Computed values

| compound | space group | experiment | functional | result |
|---|---|---|---|---|
| NaCeP<sub>2</sub>Se<sub>6</sub> | P2<sub>1</sub>/c | - | r2SCAN+D3 | spin moment of Ce 1.00 μB |
| CeTe<sub>3</sub> | Cmcm | - | DFT (PBEsol) | spin moment of Ce 0.61 μB |
| Tl<sub>2</sub>CeP<sub>2</sub>S<sub>7</sub> | P2<sub>1</sub>/c | - | r2SCAN+D4 | spin moment of Ce 0.99 μB |
| tetragonal CeCu2Si2 | I4/mmm, tetragonal | ordered moment 0.1 μB (ThCr2Si2 type, for Ce, A-type, slight Si excess, spin-density wave, approximate) | revPBE+D3 | spin moment of Ce 0.00 μB |
| CeNi2Al3 | P6/mmm | - | HSE06+D3 | spin moment of Ce 0.96 μB |
| CeCoIn5 | P4/mmm | - | DFT (r2SCAN) | spin moment of Ce 0.98 μB; spin moment of Co 1.06 μB |
| Ce15B8N25 | R-3c | - | r2SCAN+rVV10 | spin moment of Ce 0.56 μB |
| Ce<sub>3</sub>Pd<sub>3</sub>Bi<sub>4</sub> | I-43d | - | r2SCAN+rVV10 | spin moment of Ce 0.88 μB |
| hexagonal Ce<sub>3</sub>Al | - | - | vdW-DF3-opt2 | spin moment of Ce 0.47 μB |
| CeRhAs | Pnma | - | hybrid DFT (HSE06) | spin moment of Ce 0.99 μB |
| hexagonal Ce<sub>2</sub>O<sub>3</sub> | - | - | revPBE+D3 | spin moment of Ce 0.81 μB |
| CeRhIn<sub>5</sub> | P4/mmm | ordered moment 0.59 μB (tetragonal HoCoGa5-type, single crystal, for Ce, neutron diffraction refinement) | optB88-vdW | spin moment of Ce 0.85 μB |